According to PET-OMAD-S (machine-learned potential), tetragonal barium metaantimonate [P4/mmm] (-2% isotropic strain within the (001) plane) has an E_strain of 11.70 meV atom⁻¹ and a mean biaxial stress (tension positive) of -6.835 GPa. According to PET-OMat-S (machine-learned potential), trigonal Al2BaO9Sr2Zr [P-3m1] (+1% (0001) biaxial strain, out-of-plane dimension fixed) (remark: without LO-TO splitting) has a maximum zone-center phonon frequency (no LO-TO splitting) of 726 cm⁻¹. At the MACE-MPA-0 (machine-learned potential) level, In4S5Te [C2/m] shows a V/N of 25 Å^3/atom. At the r2SCAN level, AlP [Cmc21] shows a lattice parameter a of 3.864 angstrom, a lattice constant b of 6.687 angstrom, a c-axis lattice parameter of 6.345 angstrom, a ρ_calc of 2.348 g/cm^3, a mean nearest-neighbor separation of 2.367 angstrom and a mean nearest-neighbour (NN) distance of aluminum for a coordination number of 4 of 2.370 angstrom. Experimentally, AlP (cubic, F-43m) has a density of 2.4 g/cm³ (300 K). According to PBEsol, rhombohedral InPSi [R3m] has a v_t (polycrystal) of 3.098 km s⁻¹ and a Debye temperature derived from elastic moduli of 358.6 K. At the r2SCAN level, monoclinic Cs4Pt2S2SeTe [Cm] shows a static ε_r of 9. At the LAK level, NaLi3TiS4 [P-43m] (remark: doubtful) shows an electron effective mass of 2.07 m_0. According to TM, BaTiAs2 [P63/mmc] (+3.6% biaxial strain in the (0001) plane) has an E_strain of 15.87 meV atom⁻¹ and a mean biaxial stress (tension positive) of 2.880 GPa. At the HSE06+D3(BJ) level, trigonal silicon monophosphide [P-3m1] shows a calculated direct band gap of 2.638 eV. In experiments on SiP (Cmc21), the band gap is 1.71 eV. According to PBEsol, hexagonal CaCo3GeSn [P-6m2] (in the CaRh3SnGe lattice) (remark: doubtful) has a net magnetic moment μ of 0.1 μB/atom. At the PBEsol level, AlIn3GeO8 [Cm] shows an electron effective mass of 0.23 m_0. According to rVV10, trigonal PtSe2Te2Zr [P3m1] has an enthalpy of formation of -0.7 eV atom⁻¹. According to HSE06, rhombohedral HgPb3STe3 [R3m] has a calculated energy band gap of 0.5 eV. According to PET-OMat-S+D3(BJ) (machine-learned potential), monoclinic Cd5HgS4Se2 [C2] has a V/N of 23 Å^3/atom. At the LDA level, Li4Si2SeS5 [P1] (remark: doubtful) shows a hole effective mass (harmonic mean over directions) of 1.514 m_0. At the SCAN+rVV10 level, orthorhombic Nb3Sn2W [Amm2] shows an electronic DOS in a window of about ±0.2 eV centered on the Fermi energy of 0.472 states/eV per atom. At the MS-PBEl level, orthorhombic Cu2Nb [Immm] shows an enthalpy of formation of 0.1 eV atom⁻¹. At the r2SCAN-L level, tetragonal IrMgZn2 [I-4m2] shows a calculated energy band gap of 0.0 eV. At the SevenNet-0 (machine-learned potential) level, HfRu2Si2 [I4/mmm] shows a min. optical phonon freq. at Γ (imag. as negative) of 25.42 cm⁻¹. According to PET-MAD-S 1.6 (machine-learned potential), hexagonal NSc2 [P63mc] (remark: without LO-TO splitting) has a maximum zone-center phonon frequency (no LO-TO splitting) of 443 cm⁻¹. At the PBEsol level, rhombohedral caesium nitrate [R3m] (remark: without LO-TO splitting) shows a maximum zone-center phonon frequency (no LO-TO splitting) of 1358 cm⁻¹. At the rVV10 level, orthorhombic BrCl3Sn [Pmn21] (under 4.5 GPa pressure) shows a min. optical phonon freq. at Γ (imag. as negative) of 40.35 cm⁻¹. According to PBEsol, rhombohedral Al7As3P2Sb2 [R3m] (-3% isotropic strain within the (10-10) plane) has a min. optical phonon freq. at Γ (imag. as negative) of 30.28 cm⁻¹. At the BEEF-vdW level, tetragonal MoRu5Si4 [P4/mmm] (remark: doubtful) shows an electronic DOS in a window of about ±0.2 eV centered on the Fermi energy of 0.280 states/eV per atom.